DFT results

silver(I) sulfite (P2₁/c) was studied in r2SCAN+rVV10, where its net magnetization equals 0.0 μB per atom.

Within DFT-r2SCAN, Ca₃ZnO (I4/mcm) is found to have a net magnetization of 0.0 μB per atom.

Within DFT-r2SCAN, Ho₂Ni₁₂Ge₇ (P6̄) (remark: 4f moments left out) is found to have a net magnetization of 0.0 μB per atom.

Zr₃TaFe₈ (R3m) was studied in DFT-r2SCAN, where its net magnetization equals 1.2 μB per atom.

Within DFT-r2SCAN, Ca₃CrSe₅ (P6₃/mcm) is found to have a net magnetization of 0.0 μB per atom.

Within DFT-r2SCAN, Heusler Co2HfSn (Fm-3m) is found to have a net magnetization of 0.5 μB per atom. Experiment gives Co2HfSn (Fm-3m) a net moment of 0.502 μB/atom (or 2.15 when corrected for impurity phases, extrapolated to 0 K, by SQUID magnetometry, on an arc-melted, annealed sample).

CuIn₃P₂S₂ (P4̄m2) was studied in DFT-HSE06, where its net magnetization equals 0.0 μB per atom.

Ba₂O(SO₄) (C2/m) was studied in r2SCAN0, where its net magnetization equals 0.0 μB per atom.

Within DFT-r2SCAN, CaTh4As5 (Immm) is found to have a net magnetization of 0.0 μB per atom.

Within DFT-r2SCAN, GaSiO3 (I41/a) is found to have a net magnetization of 0.0 μB per atom.

TbNiZn₁₁ (C2/m) was studied in DFT-r2SCAN (remark: 4f moments left out), where its net magnetization equals 0.0 μB per atom.

BaPbGeO₅ (C2/c) was studied in DFT-r2SCAN, where its net magnetization equals 0.0 μB per atom.